We ran PET-OMat-S (machine-learned potential) on monoclinic In3Ga4AlSb8 (indium gallium aluminum antimonide) (Pm, No. 6) and found that its bulk elastic modulus is 41 GPa.
Measurements on CoFe (Pm-3m) find a bulk modulus of 188 GPa (300 K). When B2 CoFe (Pm-3m, No. 221) is calculated with DFT-PBEsol, the bulk elastic modulus is 218 GPa.
When B2 TiFe is calculated with EAM (force field), the bulk elastic modulus is 141 GPa.
When Pt3Au5 (P4mm) is calculated with EAM (force field), the bulk elastic modulus is 181 GPa.
We ran DFT-PBE on AlBAsSb (R3m) and found that its bulk elastic modulus is 77 GPa.
When cubic KMnH3 (potassium manganese hydride) (Pm-3m, No. 221) is calculated with DFT-PBEsol, the bulk elastic modulus is 50 GPa.
We ran MACE-MPA-0 (machine-learned potential) on tetragonal Ga4Al3As6P (I-4m2, No. 119) and found that its bulk elastic modulus is 74 GPa.
We ran DFT-PBEsol on rhombohedral ordered AlP0.25As0.75 (R3m, No. 160) and found that its bulk elastic modulus is 76 GPa.
We ran PET-OMat-S (machine-learned potential) on trigonal Y3GaAl2N6 (yttrium gallium aluminum nitride) (P3m1, No. 156) and found that its bulk elastic modulus is 126 GPa.
We ran DFT-r2SCAN on cubic RbPbI3 (Pm-3m) and found that its bulk elastic modulus is 17 GPa.
We ran PET-OMat-S (machine-learned potential) on monoclinic In7AlN6Sb2 (Pm, No. 6) and found that its bulk elastic modulus is 41 GPa.
We ran EAM (force field) on PtCu5 (P-3m1) and found that its bulk elastic modulus is 138 GPa.